Calculations on matlockite-type BaFBr in P4/nmm (-1.2% uniaxial strain along [110]) with HSE yield a calculated E_gap of 6.0 eV. Experimentally, unstrained BaFBr (P4/nmm) has a band gap of 8.3 eV (excitation spectrum threshold).